| Crystal | Space group | System | Method | Remark | Result | experiment |
|---|---|---|---|---|---|---|
| antifluorite dipotassium monoxide(331) | - | - | r2SCAN+rVV10 | - | surface energy 0.41 J/m² | - |
| CaCoN | P42/mmc | double counting: following, bands: r2scan, kelvin: 600 | r2SCAN+DMFT at 600 K, paramagnetic, with an assumed rate for phonons | - | paramagnet's resistivity at 600 K by DMFT 141 μΩ cm; paramagnet's Seebeck coefficient at 600 K by DMFT 6 μV/K | - |
| LiNiCoF6 | P42nm | - | hybrid DFT (HSE06) | without scattering by spins | lattice thermal conductivity along a at 300 K by the Boltzmann equation in HSE06 4.53 W/(m K); lattice thermal conductivity along b at 300 K by the Boltzmann equation in HSE06 4.53 W/(m K); lattice thermal conductivity along c at 300 K by the Boltzmann equation in HSE06 4.35 W/(m K); mean lattice thermal conductivity with one isotope of each element at 300 K by the Boltzmann equation in HSE06 4.50 W/(m K); lattice thermal conductivity in its best direction at 300 K by the Boltzmann equation in HSE06 4.53 W/(m K) | - |
| monoclinic InTe5 | Cm, No. 8 | - | r2SCAN+rVV10 | - | volume 31.3 Å³ per atom | - |
| HfGeTe3 | Pnma | (101) surface | DFT (r2SCAN) | - | surface energy 0.07 J/m² | - |
| Ba6PtAg | C2 | - | DFT (r2SCAN) | - | volume 53.7 Å³ per atom | - |
| Th2N2S | P-3m1 | - | r2SCAN+rVV10 | - | bulk modulus 133 GPa | - |
| cubic Zn3BeSe4(310) | P-43m, No. 215 | - | DFT (r2SCAN) | perhaps lowered by a distortion | surface energy 0.64 J/m² | - |
| chalcopyrite LiInSe2 | I-42d | - | Boltzmann equation in r2SCAN | - | share of the lattice thermal conductivity that is tunnelling between modes at 300 K by the Boltzmann equation in r2SCAN 1.20 %; ratio of the best direction's lattice thermal conductivity to the worst's at 300 K by the Boltzmann equation in r2SCAN 1.35; lattice thermal conductivity in its worst direction at 300 K by the Boltzmann equation in r2SCAN 6.29 W/(m K); mean width of the phonons, as a share of their frequency, at 300 K by the Boltzmann equation in r2SCAN 1.22 %; mean lattice thermal conductivity at 300 K by the Boltzmann equation in r2SCAN 7.04 W/(m K) | LiInSe2 (Pna21): thermal conductivity 4.9 W/(m K) (295 K) |
| B20 nickel monosilicide | - | - | DFT-PBEsol | - | density 6.46 g/cm³; energy above competing phases 90 meV/atom; states at Fermi level 0.32 per eV per atom | NiSi (Pnma): density 5.927 g/cm³ (X-ray) |
| orthorhombic La2InTe | Cmcm, No. 63 | - | DFT (r2SCAN) | - | density 6.38 g/cm³; energy above competing phases 7 meV/atom; cohesive energy 4.39 eV/atom; states at Fermi level 0.61 per eV per atom | - |
| rhombohedral Zr6RuO | R-3, No. 148 | - | DFT (r2SCAN) | - | density 6.80 g/cm³; energy above competing phases 258 meV/atom; cohesive energy 6.10 eV/atom; states at Fermi level 1.06 per eV per atom | - |
| orthorhombic ordered Cd0.8Zn0.2S | Cmc21, No. 36 | - | r2SCAN+rVV10 | - | formation energy -0.82 eV per atom | - |
| LaAu3In4 | P4/mmm | (101) surface | r2SCAN+rVV10 | - | work function 3.76 eV | - |
| monoclinic Ba3CuZn3 | C2/m, No. 12 | - | DFT (r2SCAN) | - | net magnetic moment 0.00 μB per atom | - |
| Co2Ge | Pnma | - | DFT (r2SCAN) | - | shear modulus 86 GPa; Young's modulus 226 GPa | - |